Simulation summary

[HSE06] YRuO3 (Pnma), +0.8% biaxial strain in the (010) plane: largest spin moment on one atom = 0.698 μB, energy relative to the unstrained cell = 1.763 meV/atom, mean in-plane stress, positive in tension = 3.098 GPa [experiment: unstrained YRuO3 (Pnma): ordered moment 0.33 μB (for Ru, 1.7 K, neutron powder diffraction)]
[PBEsol+D3] magnesium gallium selenide (#111): elastic constant C33 = 54.99 GPa, elastic constant C44 = 25.27 GPa, Poisson's ratio (Hill average) = 0.305, longitudinal speed of sound in a polycrystal = 3.939 km/s, transverse speed of sound in a polycrystal = 2.084 km/s, elastic Debye temperature = 239.0 K